r2SCAN meta-GGA predicts that the (001) surface of Sr2NbN3 (space group C2/c) (thickness t = 6.2 Å) has a surface energy γ of 1.0 J/m2.
GAM predicts that a Hg dopant on a Ga site (next to 4 As) in In2Ga2As3Sb (space group Pmm2) (1 in every 8 substituted) has a calculated HOMO-LUMO energy gap ΔEHL of 0.000 eV.
r2SCAN meta-GGA predicts that the (010) surface of Cd3Zn2SeTe4 (space group Imm2) (thickness t = 8.8 Å) has a calculated smallest direct gap of 1.656 eV.
HSEsol predicts that the (110) surface of V4MoPt5 (space group P4/mmm) (7.6 Å film) has a DOS near EF (about ±0.2 eV) of 0.802 states/eV per atom.
r²SCAN+D3(BJ) predicts that a Pb dopant on a Ga site in ordered In0.75Ga0.25Se (space group P3m1) (1 in every 4 substituted) (remark: doubtful: the moment doesn't fit the electron count, so bands are partly filled on this k-mesh) has a total magnetic moment per cell of 0.773 μ_B and a maximum local spin moment of 0.098 μ_B.
PBEsol+D3(BJ)+SOC gives SnGeSi5C (space group I-4) a calculated electronic band gap of 0.3 eV.
DFT (PBEsol) gives Ti5Ru4Zn (space group P4/mmm) (remark: without LO-TO splitting) an ω_max(Γ) of 363 cm-1.
DFT-LDA predicts that the (100) surface of D022 vanadium trialuminide (thickness t = 3.7 Å) has a work function Φ of 4.2 eV.
GFN1-xTB (tight binding) gives TaMo3S6Se2 (space group P-6m2) (remark: doubtful: it relaxed to a cell whose proportions differ from the given one's by over 8%) a DOS near EF (about ±0.4 eV) of 0.257 states/eV per atom.
GAM gives BaMg2S3 (space group Immm) an orientationally averaged electronic relative permittivity εr,∞ of 4.588 and a polarization-averaged long-wavelength refractive index of 2.142.
When undoped YTaO4 (C2/c) is measured, the optical gap is 5.0 eV (single crystal, absorption edge from Tauc plots of polarized transmittance). HSE06 hybrid DFT predicts that a La dopant on a Ta site in fergusonite yttrium orthotantalate (space group C2/c) (1 in every 8 substituted) has a calculated largest gap near EF of 3.252 eV, a calculated HOMO-LUMO energy gap ΔEHL of 2.149 eV, a total magnetic moment per cell of 2 μ_B and a maximum local spin moment of 0.633 μ_B.
HSE06 hybrid DFT predicts that the (010) surface of TlFeBr3 (space group Pnma) (thickness t = 5.7 Å) has a calculated electronic band gap of 2.4 eV.
r2SCAN meta-GGA predicts that a P dopant on a Se site (next to 3 In) in In4SnSe8 (space group R3m) (1 in every 16 substituted) has a calculated HOMO-LUMO energy gap ΔEHL of 0.000 eV.
DFT-LDA gives the (010) surface of Ir5Rh4 (space group Immm) (thickness t = 8.1 Å) (remark: doubtful: it includes the strain energy of another functional's geometry) a surface energy γ of 3.8 J/m2.
r2SCAN meta-GGA predicts that Pd13Au3 (space group Amm2) has a DOS near EF (about ±0.4 eV) of 1.470 states/eV per atom.
HSE06 hybrid DFT gives a neutral vacant Ni site (site 3 of 5) in MnNi14As (space group P4/mmm) (periodic cell with 32 atoms) a total magnetic moment per cell of 27.87 μ_B and a maximum local spin moment of 3.928 μ_B.
LAK gives the (010) surface of Ca2PF (space group Pmmn) (4.2 Å film) an electron affinity χ of 2.1 eV.
HSE12s predicts that the (001) surface of TlPO3 (thallium(I) metaphosphate) (space group P2_1/c) (thickness t = 6.0 Å) has a calculated electronic band gap of 5.3 eV.
HSE06 hybrid DFT gives a Fe dopant on a Cu site (site 3 of 3) in Mg3IrCu2 (space group P-3m1) (1 in every 12 substituted) a spin polarisation of the electronic states near the Fermi level of -2.94 %, a total magnetic moment per cell of 3.403 μ_B and a maximum local spin moment of 3.309 μ_B.
rVV10 gives Pb2CdO2BrCl (space group P-1) a max. Γ phonon freq. (computed cell) of 453.3 cm-1 and a mixing energy relative to Pb2CdO2Cl2 and Pb2CdO2Br2 in the C2/m structure of 2.052 meV per atom.
Experimentally, InAs0.50Sb0.50 (alloy, zinc blende, F-43m) has a band gap of 0.11 eV (film, 5 K, magneto-infrared transmission). HSE06 hybrid DFT predicts that the (110) surface of In2AsSb (space group Pmc21) (15.4 Å film) has a calculated electronic band gap of 0.9 eV.
HSE06 hybrid DFT gives AgNbSeS2 (space group Cmc2_1) (remark: doubtful) a calculated electronic band gap of 0.3 eV.
r2SCAN meta-GGA predicts that a Te dopant on a Cu site (site 2 of 2) in enargite-type copper selenophosphate (1 in every 12 substituted) (remark: doubtful: the result may have an error that comes from the set-up or the analysis) has an average distance from the dopant site to its 4 nearest neighbors of 2.796 Å.
DFT (PBEsol) predicts that a neutral Zr vacancy in HfZrMnFe (space group F-43m) (32-atom cell) has a DOS near EF (about ±0.4 eV) of 1.075 states/eV per atom, a spin polarisation of the electronic states near the Fermi level of -45.01 %, a total magnetic moment per cell of 8.43 μ_B and a maximum local spin moment of 1.193 μ_B.